Computed values

According to PET-OMAD-S (machine-learned potential), 2H-ZnSe (-4.5% (10-10) biaxial strain) has a cell volume per atom of 21.2 Å3/atom. Measurements on unstrained ZnSe (P63mc) find a volume of 22.39 Å³/atom (diffraction).

According to HSE, Ni1 Pd2 Sc3 (P4/mmm, No. 123) has an incompressibility of 116 GPa.

At the PET-MAD-S 1.6+D3(BJ) (machine-learned potential) level, Mo2W2Se7S (Cm) (-0.5% uniaxial strain along [001]) shows an energy difference ΔE with respect to the unstrained lattice of 0.266 meV per atom and a uniaxial tensile stress (negative in compression) of -0.859 GPa.

At the GGA-PBEsol level, cubic CdF2 (remark: doubtful: two programs disagree under PBEsol) shows a κl,avg (300 K) of 4.154 W/(m·K) and an average κL at room temperature (isotopically pure) of 4.165 W/(m·K). Experimentally, CdF2 (Fm-3m) has a thermal conductivity of 4.4 W/(m K) (300 K, steady-state longitudinal heat flow).

According to r²SCAN, orthorhombic PtGe has a softest optical mode frequency at q = 0 (negative if unstable) of 38.27 cm⁻¹.

According to r²SCAN, Hf1 O3 Sn1 (R3m, No. 160) (-1.5% (0001) biaxial strain) (remark: without LO-TO splitting) has a highest phonon wavenumber at q = 0 (without LO–TO splitting) of 628 cm⁻¹.

At the mBEEF level, C1 Nb2 Si1 (P63/mmc, No. 194) shows a cell volume per atom of 13.6 Å3/atom.

At the r²SCAN+rVV10+SOC level, ordered GaP0.25As0.5Sb0.25 (I-4, No. 82) (remark: doubtful: it includes the strain energy of another functional's geometry) shows an enthalpy of formation of -0.37 eV/atom.

At the DSH+SOC level, zinc-blende BeSe (F-43m) (+0.5% biaxial strain in the (001) plane) shows a calculated band-gap energy of 3.77 eV. In experiments on unstrained BeSe (adamantine, F-43m), the band gap is 4.3 eV (300 K).

According to PET-MAD-S 1.6 (machine-learned potential), ordered HgSe0.75Te0.25 (P3m1, No. 156) has a softest optical mode frequency at q = 0 (negative if unstable) of 16.66 cm⁻¹.

At the B3LYP level, As1 In2 P1 Se8 (P1, No. 1) shows a calculated band-gap energy of 1.51 eV.

According to CHGNet 0.3.0 (machine-learned potential), InGa3PAs3 (R3m) (+3% uniaxial strain along [1-100]) (remark: without LO-TO splitting) has a highest phonon wavenumber at q = 0 (without LO–TO splitting) of 223 cm⁻¹.

At the HSE06+BSE level, Ca1 O1 ((111) in-plane biaxial strain of +1.6%, no out-of-plane cell relaxation) shows an electron–hole binding energy of the lowest direct excitonic state of 0.499 eV, an EX (lowest bright state) of 5.108 eV and a refractive index n at 589 nm with electron-hole interaction of 2.043. Experiment gives unstrained Ca1 O1 (Fm-3m) a refractive index of 1.837 (at 600 nm).

According to r²SCAN, Co1 Ir1 W2 (P4/mmm, No. 123) has a (ρλ)_ab of 7.370 10⁻¹⁶ Ω m² and a c-axis resistivity scaling figure of merit (ρ0λ) of 12.59 10⁻¹⁶ Ω m².

At the GGA-PBEsol level, Ba1 Bi2 Ca1 Zn1 (Cmc21, No. 36) (+0.5% (001) biaxial strain) shows an energy difference ΔE with respect to the unstrained lattice of 0.404 meV per atom and a mean biaxial stress (tension positive) of 0.413 GPa.

According to r²SCAN, hexagonal Laves phase Be2Mo has a 300 K lattice-scattering resistivity in the basal plane of 30.61 μΩ·cm, a phonon contribution to the c-axis resistivity at room temperature of 17.50 μΩ·cm, a λep of 0.409 and a 300 K electron mean free path of 6.891 nm.

According to GGA-PBEsol, Cs2 N2 Se1 (R-3m, No. 166) (remark: doubtful) has an ε(0) of 11.5.

At the HISS level, ordered Cd0.75Zn0.25Te (P3m1, No. 156) shows an elastic stiffness coefficient c13 of 28.21 GPa, an elastic stiffness coefficient c33 of 83.59 GPa, an elastic stiffness coefficient c44 of 14.65 GPa, a Poisson's ratio (Hill) of 0.327, a longitudinal wave speed cL in a polycrystal of 3.433 km s⁻¹ and a polycrystalline shear wave velocity of 1.741 km s⁻¹.

According to r²SCAN, Ru1 Ti2 Zn1 (P4/mmm, No. 123) (-1% [001] uniaxial strain) has a cell volume per atom of 14.8 Å3/atom.

At the r²SCAN+D4 level, Be1 Cd3 S3 Te1 (R3m, No. 160) shows an enthalpy of formation of -0.76 eV/atom.

At the GGA-PBEsol level, Al3 Cu1 Ru2 (Cmmm, No. 65) (remark: without LO-TO splitting) shows a highest phonon wavenumber at q = 0 (without LO–TO splitting) of 391 cm⁻¹.

According to GGA-PBEsol, TaNbCN (Pmm2) (on the lattice of TaWCN) has a near-Fermi-level density of states (DOS, window half-width ≈ 0.2 eV) of 0.482 states/eV per atom, an avg. Fermi velocity vF of 4.058 10⁵ m/s, a direction-averaged Drude plasma frequency of 4.747 eV and a product of resistivity and electron mean free path, averaged over directions of 10.05 10⁻¹⁶ Ω m².

According to HSE, BaAl2SiSe6 (P1) (+2.4% biaxial strain in the (010) plane, other dimensions held) has a calculated band-gap energy of 3.52 eV.

According to HSE, Ge1 O4 Zr1 (Cmmm, No. 65) (+0.75% (001) biaxial strain) has a cell volume per atom of 11.2 Å3/atom. Experimentally, unstrained Ge1 O4 Zr1 (I41/a) has a volume of 10.41 Å³/atom (diffraction).